DFT results

MoI₂ (#64) by HSEsol → calculated Eg^dir 2.65 eV
hexagonal P₄O₁₀ (#161) by HSEsol → calculated energy gap 7.92 eV; vs experiment: P4O10 (amorphous): optical gap = 8.6 eV (UV absorption edge)
GaLiO₂ (#33) by r²SCANh → G_iso 51.9 GPa, effective isotropic Young modulus Y 132 GPa, polycrystalline Poisson's ratio ν 0.273, second-order elastic constant C11 186 GPa, second-order elastic constant C12 74.2 GPa, second-order elastic constant C13 57.6 GPa
InCsTe₂ (#15), structure relaxed with r2SCAN+rVV10 by r²SCAN with spin-orbit coupling → calculated energy gap 1.73 eV; vs experiment: InCsTe2 (I4/mcm): band gap = 2.16 eV
hexagonal InTbO₃ (#185) by MS2 → lattice parameter along the a axis 6.302 Å, unit-cell parameter c 12.228 Å; vs experiment: a = 6.319, c = 12.295 Å (hexagonal YMnO3 type)
YAG (Al₅Y₃O₁₂) by r²SCAN+D4 → enthalpy of formation -3.63 eV/atom; vs experiment: formation enthalpy = -7177 kJ/mol (298 K, calorimetry)
zinc-blende GaAs (F-43m) by B3LYP → calculated Eg^dir 1.00 eV; vs experiment: band gap = 1.4 eV (cubic, 298 K)
scheelite-type CaMoO4 (I41/a) by revPBE+D3 → lattice parameter along the a axis 5.243 Å, unit-cell parameter c 11.495 Å; vs experiment: a = 5.23, c = 11.44 Å